Computed values

formula  space group  case  theory  remark  result  measured
Y3VO6  R-3  -  r2SCAN+U  -  density 5.05 g/cm3; E_compound − E_competing phases 22 meV atom⁻¹  -
SrAg2Si2  I4/mmm  -  r2SCAN  -  density 5.91 g/cm3; E_compound − E_competing phases 9 meV atom⁻¹; cohesive energy per atom 3.68 eV atom⁻¹; total density of states (TDOS) at E_F 0.28 per eV per atom  density 5.94 g/cm³ (ThCr2Si2 type, X-ray density, X-ray diffraction)
orthorhombic Sr2Si  Pnma  -  r2SCAN+rVV10  -  K_0 32 GPa  -
ordered Mg0.25Hg0.75Se  P-43m  Ag interstitial (Ag_i)  a hydrogen-like model (on r2SCAN+rVV10's band mass)  a hydrogen-like estimate  donor depth below E_c 0.00 eV; trap depth of the deepest defect level, relative to the nearest band edge 0.00 eV  -
CdIn4As4Se  R3m  -  r2SCAN+rVV10  -  V/N 28.2 Å3/atom  -
scheelite-type yttrium orthovanadate  -  Rh substitutional on vanadium (Rh_V)  the study of a defect (r2SCAN, against HSE06's band edges)  -  ΔH_f of the defect at E_F = E_VBM + E_g/2 in its most favorable growth limit 2.16 eV  -
CuZnGaSe3  C222  -  r2SCAN  -  magnetization M 0.00 μ_B/atom  -
RbAg5Se3  P4/nbm  -  r2SCANh  -  V/N 23.0 Å3/atom  volume 22.83 Å³/atom (diffraction)
Mg16OSe8S7  I-42m  -  r2SCANh  -  calculated electronic band gap 3.54 eV  -
AlB2-type MnB2  P6/mmm  -  r2SCAN  -  density 5.38 g/cm3; E_compound − E_competing phases 3 meV atom⁻¹; cohesive energy per atom 5.54 eV atom⁻¹; total density of states (TDOS) at E_F 0.08 per eV per atom  density 5.3 g/cm³
beta-zirconium monosilicide(010)  -  slab: large  RPBE  -  adsorption energy of atomic chlorine at the GGA-RPBE level -2.08 eV  -
SbB3O6(20-1)  C2  -  r2SCAN  may be polar  surface energy 0.83 J/m²  -
1T-platinum disulfide  P-3m1  -  HSE06  -  calculated minimum direct energy gap 2.01 eV; calculated electronic band gap E_g with SOC included 1.86 eV  band gap 0.95 eV
Y3AlO6  Cmc21  -  the study of doping limits (r2SCAN, against HSE06's band edges)  -  n-type pinning energy below the CBM 0.52 eV; E_pin(p-type) − E_VBM 0.97 eV  -
Sc3Ni4Al  R-3m  -  r2SCAN  -  G-modulus 52 GPa; elastic modulus (E) 138 GPa  -
tetra-auricupride (CuAu)  -  (201) surface  r2SCAN  -  surface energy 1.26 J/m²  -
Ba3Ag4Cd4  Immm  -  r2SCAN  -  V/N 28.1 Å3/atom  -
BaNiTeO6  P312  (11-22) surface, no spin  r2SCAN  -  surface energy 1.07 J/m²  -
Y2Hf2N3  R-3m  -  r2SCAN  -  density 9.14 g/cm3; E_compound − E_competing phases 40 meV atom⁻¹; cohesive energy per atom 6.72 eV atom⁻¹; total density of states (TDOS) at E_F 0.32 per eV per atom  -
FeCoB  Fmmm  (131) surface  r2SCAN  -  surface energy 2.56 J/m²  -
CaCu3Co4O12  Im-3  -  r2SCAN  the magnetic order is undecided  highest magnetic moment on any atom 0.16 μ_B; μ_0M_s 0.07 T; Fermi-level spin polarization magnitude 97 %  -
SrBiO3  P21/c  -  r2SCANh  -  magnetization M 0.00 μ_B/atom  -
AlGeP  Imm2  -  r2SCAN+rVV10  -  G-modulus 52 GPa; elastic modulus (E) 128 GPa  -
BaPd4P2  P42/mnm  -  r2SCAN  -  K_0 108 GPa  -
ordered Hg0.75Cd0.25Te  P-43m  -  r2SCAN  -  G-modulus 14 GPa; elastic modulus (E) 37 GPa  -
aluminum arsenide (AlAs)  -  start: r²SCAN  G0W0 from r2SCAN  -  lowest direct r2SCAN+G0W0 bandgap 3.25 eV; offset of the smallest direct gap above the band gap in G0W0 starting from r2SCAN 0.81 eV  smallest direct gap 2.9 eV (300 K)
Be15GaSn16P32  P-4  (211) surface  r2SCAN  -  surface energy 1.00 J/m²  -
LaMg4Al2  P42/mnm  -  r2SCAN  -  V/N 23.7 Å3/atom  -
chalcopyrite cadmium germanium phosphide  -  -  r2SCAN  -  ion-clamped dielectric constant (r²SCAN) 10.73  electronic permittivity 9.85 (chalcopyrite)
Hf3Zn2Ga10Al  C2  -  r2SCAN+rVV10  -  magnetization M 0.00 μ_B/atom  -
Tb2PdGe2  C2/m  -  r2SCAN+rVV10  -  density 9.16 g/cm3; E_compound − E_competing phases 15 meV atom⁻¹; total density of states (TDOS) at E_F 0.43 per eV per atom  -
SrCaMgP2  Cmc21  -  r2SCAN  -  density 2.86 g/cm3; E_compound − E_competing phases -16 meV atom⁻¹; cohesive energy per atom 3.75 eV atom⁻¹  -